First-principles data

| Formula | Symmetry | Case | Method | Remark | Result | experiment |
|---|---|---|---|---|---|---|
| VHfTaC3 | P3m1 | - | PET-OMAD-S (machine-learned potential) | - | formation energy per atom -0.73 eV atom⁻¹ | - |
| δ′-dititanium nitride | I41/amd | biaxial ε_∥ = +1.5%, (001) plane | r²SCAN | - | near-Fermi-level density of states (DOS, window half-width ≈ 0.2 eV) 0.466 states/eV per atom | - |
| cuprite-type silver oxide | - | - | GGA-PBEsol | - | V/N 17.3 Å^3/atom | volume 17.98 Å³/atom (diffraction) |
| YSc2In2N5 | Cmcm | - | GGA-PBE | doubtful: it includes the strain energy of another functional's geometry | relative energy vs. I4mm ordering -1.310 meV atom⁻¹ | - |
| Ir2ZnB2 | I4/mmm | -1.2% biaxial strain in the (001) plane | GGA-PBE | - | strain-induced change in total energy 3.279 meV atom⁻¹; mean biaxial stress (tension positive) -3.904 GPa | - |
| Li4Ga4SSe7 | P3m1 | - | r²SCAN | - | near-Fermi-level density of states (DOS, window half-width ≈ 0.4 eV) 0.110 states/eV per atom | - |
| SiGe | R-3m | +1% biaxial strain in the (0001) plane | GGA-PBEsol | - | out-of-plane strain normal to (0001) -0.416 % | - |
| ZnGeN2 | Pmn21 | - | PW91 | - | V/N 12.0 Å^3/atom | ZnGeN2 (Pna21): volume 11.40 Å³/atom (diffraction) |
| ScBiO2S | I4mm | at the lattice parameters of ScBiO2Se | GGA-PBEsol | - | minimum optical phonon frequency ω_min at the Γ point (imaginary modes negative) -67.41 1/cm | - |
| Hg2Mg2S3Se | P3m1 | - | GGA-PBE | - | density 5.010 g cm⁻³; avg. NN distance r_NN 2.527 angstrom; unit-cell parameter a 4.191 angstrom; lattice parameter c 27.23 angstrom; ⟨d⟩ from the Mg site to its 4 NNs 2.522 angstrom | - |
| TiSn3Se8 | P2/m | biaxial ε_∥ = +2.25%, (100) plane | vdW-DF2 | doubtful: it relaxed to a cell whose proportions differ from the given one's by over 8% | V/N 29.1 Å^3/atom | - |
| EuRu2Ge | P63/mmc | - | PBE+U | - | V/N 18.4 Å^3/atom | - |
| TiVNbN3 | P3m1 | - | r²SCAN | - | density 6.712 g cm⁻³; avg. NN distance r_NN 2.109 angstrom; unit-cell parameter a 2.989 angstrom; lattice parameter c 7.473 angstrom; ⟨d⟩ from the V site to its 6 NNs 2.084 angstrom | - |
| Cs2In2Cr2O7 | P-31m | - | PBE+U | - | unit-cell parameter a 5.556 angstrom; lattice parameter c 7.402 angstrom | - |
| MnSn2 | I4/mcm | -1.5% biaxial strain in the (100) plane | WC | - | magnetic moment per atom 0.66 μ_B/atom | - |
| Ti3O | P312 | -2% biaxial strain in the (0001) plane | GFN1-xTB (tight binding) | - | near-Fermi-level density of states (DOS, window half-width ≈ 0.4 eV) 2.520 states/eV per atom | - |